DFT results

NiSn3P4O16 (Pm, no. 6) was studied in HSE, where its magnitude of the largest Ni magnetic moment within atomic spheres equals 1.75 μB. Within HSE, PaCrCl6 (C2/m, no. 12) is found to have a magnitude of the largest Cr magnetic moment within atomic spheres of 3.46 μB and a magnitude of the largest Pa magnetic moment within atomic spheres of 0.93 μB. Within HSE, UFr2Cl6 (P-3m1, no. 164) is found to have a magnitude of the largest U magnetic moment within atomic spheres of 1.87 μB. ordered Rb1.5K0.5F3 (C2/m, no. 12) was studied in HSE, where its magnitude of the largest F magnetic moment within atomic spheres equals 0.47 μB. Within HSE, MnH2Se2O8 (P21/c, no. 14) is found to have a magnitude of the largest Mn magnetic moment within atomic spheres of 4.26 μB. Within HSE, Nb2MnMg2O8 (C2/c, no. 15) is found to have a magnitude of the largest Mn magnetic moment within atomic spheres of 4.22 μB. CeLaNa2F8 (I-4m2, no. 119) was studied in HSE, where its magnitude of the largest Ce magnetic moment within atomic spheres equals 0.95 μB. Within HSE, NiHg2Cs3F9 (P-3m1, no. 164) is found to have a magnitude of the largest Ni magnetic moment within atomic spheres of 1.76 μB. Within HSE, IrNiYGe2 (I-4m2, no. 119) is found to have a magnitude of the largest Ni magnetic moment within atomic spheres of 0.70 μB and a magnitude of the largest Ir magnetic moment within atomic spheres of 0.14 μB. Within HSE, La3PN5 (I4/mcm) is found to have a magnitude of the largest N magnetic moment within atomic spheres of 0.39 μB. Within HSE, VInNa2F8 (Cmmm, no. 65) is found to have a magnitude of the largest V magnetic moment within atomic spheres of 1.51 μB. Within HSE, Fe6OF11 (P1, no. 1) is found to have a magnitude of the largest Fe magnetic moment within atomic spheres of 3.88 μB and a magnitude of the largest O magnetic moment within atomic spheres of 0.24 μB. MnPbK2I6 (R-3, no. 148) was studied in HSE, where its magnitude of the largest Mn magnetic moment within atomic spheres equals 4.62 μB. NiTcO2 (C2/m) was studied in HSE, where its magnitude of the largest Ni magnetic moment within atomic spheres equals 1.28 μB and its magnitude of the largest Tc magnetic moment within atomic spheres equals 0.15 μB. Within HSE, Na2UCl6 (P42/mnm) is found to have a magnitude of the largest U magnetic moment within atomic spheres of 1.87 μB. Within HSE, RhRbCsF6 (P3m1, no. 156) is found to have a magnitude of the largest Rh magnetic moment within atomic spheres of 0.63 μB. Within HSE, FeAgFr2F6 (Fm-3m, no. 225) is found to have a magnitude of the largest Fe magnetic moment within atomic spheres of 4.12 μB. Within HSE, Ba2YFe3O8 (P4/mmm) is found to have a magnitude of the largest Fe magnetic moment within atomic spheres of 3.91 μB and a magnitude of the largest O magnetic moment within atomic spheres of 0.18 μB. In experiments on it, the ordered moment is 3.49 μB (for Fe, 295 K, neutron powder diffraction). Within HSE, ZnVP2O7 (P21/c) is found to have a magnitude of the largest V magnetic moment within atomic spheres of 2.28 μB. V5MgO10 (P1, no. 1) was studied in HSE, where its magnitude of the largest V magnetic moment within atomic spheres equals 1.50 μB. Ba3InTi2O9 (P-3m1) was studied in HSE, where its magnitude of the largest O magnetic moment within atomic spheres equals 0.27 μB. CrNaRb2O4 (P21, no. 4) was studied in HSE, where its magnitude of the largest Cr magnetic moment within atomic spheres equals 0.77 μB. MnHgKBr5 (C2/c, no. 15) was studied in HSE, where its magnitude of the largest Mn magnetic moment within atomic spheres equals 4.42 μB. Within HSE, RuSiP3O11 (R-3c, no. 167) is found to have a magnitude of the largest Ru magnetic moment within atomic spheres of 0.67 μB. As measured, RuSiP3O11 (R-3c) has an ordered moment of 0.35 μB (trigonal honeycomb framework, for Ru, 0.08 K, neutron powder diffraction). Au2CoF8 (C2/m, no. 12) was studied in HSE, where its magnitude of the largest Co magnetic moment within atomic spheres equals 3.04 μB and its magnitude of the largest F magnetic moment within atomic spheres equals 0.20 μB. SrNiC2O6 (R-3, no. 148) was studied in HSE, where its magnitude of the largest Ni magnetic moment within atomic spheres equals 1.75 μB. Within HSE, Mo4MnK4O15 (P-3, no. 147) is found to have a magnitude of the largest Mn magnetic moment within atomic spheres of 4.21 μB. Within HSE, RhLiNaO3 (C2/m, no. 12) is found to have a magnitude of the largest Rh magnetic moment within atomic spheres of 0.59 μB and a magnitude of the largest O magnetic moment within atomic spheres of 0.12 μB. BaYB2O6 (R-3, no. 148) was studied in HSE, where its magnitude of the largest O magnetic moment within atomic spheres equals 0.12 μB. Li4NiSbO6 (C2) was studied in HSE, where its magnitude of the largest Ni magnetic moment within atomic spheres equals 0.88 μB. Within HSE, PdNi6O8 (Fm-3m, no. 225) is found to have a magnitude of the largest Ni magnetic moment within atomic spheres of 1.69 μB. Ba6Y2Co4O15 (P2/c) was studied in HSE, where its magnitude of the largest Co magnetic moment within atomic spheres equals 2.87 μB and its magnitude of the largest O magnetic moment within atomic spheres equals 0.26 μB.